Crystal  Space group  Theory  Remark  Volume per atom [Å3/atom]  measured
Nb₃CrRu₄  Im-3m  r²SCAN  -  15.3  -
TaRuNiAl  F-43m  HISS  -  13.8  -
TaRu₂Cu  Fm-3m  PET-OMAD-S (machine-learned potential)  -  13.9  -
CoCuPt₈  Cmmm  PET-OMat-S (machine-learned potential)  -  14.8  -
ordered NaHf₁.₅Zr₀.₅N₃  Cm  MACE-MPA-0 (machine-learned potential)  -  12.9  -
BN  F-43m  DFT-LDA  -  5.7  volume = 5.91 Å³/atom (diffraction)
B₂NP  Pmc2₁  GGA-PBEsol  -  8.6  -
YZr₂Rh  P4mm  SCAN  -  22.2  -
Hf₃RuZn₂  P4/mmm  TM  -  17.0  -
Ba₂MgO₃  Immm  r²SCAN  doubtful: two programs disagree under PBEsol  17.0  -
TaAgAl  P4/nmm  r²SCAN  -  17.1  -
NaAuZn2Sn  I4mm  AM05  -  20.3  -